DFT results

When triclinic Ag-Pd-Au-Sn compound Ag3PdAuSn in P1, #1 is calculated with PBEsol, the DOS within ~0.4 eV of EF is 0.322 states/eV per atom, the GH is 26.61 GPa, the Young's modulus E in the Hill approximation is 74.73 GPa, the maximum phonon frequency at Γ (simulation cell) is 168.4 cm^-1, the Hill-averaged Poisson ratio is 0.404 and the vL (polycrystal) is 3.694 km/s.

When trigonal titanium chromium selenide TiCrSe2 in P-31m, #162 is calculated with r2SCAN (remark: doubtful), the DOS within ~0.4 eV of EF is 0.709 states/eV per atom, the near-EF spin polarization is -26.20 %, the maximum phonon frequency at Γ (simulation cell) is 240.8 cm^-1 and the maximum site-projected spin moment is 3.791 μ_B.

We ran r2SCAN+rVV10 on Ge4S3Se3Te2 in P3m1 (on the lattice of Sn4S3Se3Te2) and found that its DOS within ~0.4 eV of EF is 0.364 states/eV per atom.

When tetragonal Y-Au-In compound Y3Au2In in P4/mmm, #123 is calculated with PBEsol, the DOS within ~0.4 eV of EF is 0.707 states/eV per atom and the maximum phonon frequency at Γ (simulation cell) is 177.3 cm^-1.

We ran PBEsol on orthorhombic magnesium palladium antimonide MgPd2Sb in Immm, #71 and found that its DOS within ~0.4 eV of EF is 0.318 states/eV per atom.

When monoclinic VSn3S5Se3 in Pm, #6 is calculated with BEEF-vdW (remark: doubtful: it relaxed to a cell whose proportions differ from the given one's by over 8%), the DOS within ~0.4 eV of EF is 0.272 states/eV per atom, the near-EF spin polarization is 57.12 % and the maximum site-projected spin moment is 1.069 μ_B.

We ran HSE06 on orthorhombic barium silver germanide BaAgGe3 in Fmm2, #42 and found that its DOS within ~0.4 eV of EF is 0.231 states/eV per atom and its maximum phonon frequency at Γ (simulation cell) is 206.9 cm^-1.

We ran r2SCAN+SOC on hexagonal strontium copper antimonide SrCuSb in P63/mmc, #194 and found that its DOS within ~0.4 eV of EF is 0.208 states/eV per atom.

When Sr3ZnCuO5 in Imm2 is calculated with PBEsol, the DOS within ~0.4 eV of EF is 0.078 states/eV per atom, the GH is 58.26 GPa, the Young's modulus E in the Hill approximation is 148.3 GPa, the maximum phonon frequency at Γ (simulation cell) is 534.9 cm^-1, the Hill-averaged Poisson ratio is 0.273 and the vL (polycrystal) is 5.759 km/s.

When tetragonal Mg-Ir-Cu compound Mg4IrCu in I422, #97 is calculated with LDA+SOC, the DOS within ~0.4 eV of EF is 0.297 states/eV per atom.

We ran HSE06 on BaSr3Al8 in P3m1 and found that its DOS within ~0.4 eV of EF is 0.413 states/eV per atom.

We ran r2SCAN on rhombohedral LaFeO3 in R-3c and found that its DOS within ~0.4 eV of EF is 0.187 states/eV per atom, its near-EF spin polarization is -29.71 % and its maximum site-projected spin moment is 4.043 μ_B. Experimentally, LaFeO3 (Pnma) has an ordered moment of 3.77 μB (powder, for Fe, time-of-flight neutron diffraction).

We ran LDA on monoclinic Co2NiSi3P6 in C2, #5 (at a pressure of 8 GPa) and found that its DOS within ~0.4 eV of EF is 0.441 states/eV per atom.

We ran OFR2 on orthorhombic Sc-Hf-Ti compound ScHf3Ti2 in Amm2, #38 and found that its DOS within ~0.4 eV of EF is 0.967 states/eV per atom and its energy relative to the composition-weighted average of ScTi5 and ScHf5 in their P-62m forms is 28.34 meV per atom.

When tetragonal Zr-Pd-Ag compound Zr4PdAg in P4/mmm, #123 is calculated with HSE06, the DOS within ~0.4 eV of EF is 0.450 states/eV per atom.

We ran HISS on orthorhombic hafnium zirconium titanium nitride Hf2ZrTiN2 in Amm2, #38 and found that its DOS within ~0.4 eV of EF is 0.321 states/eV per atom.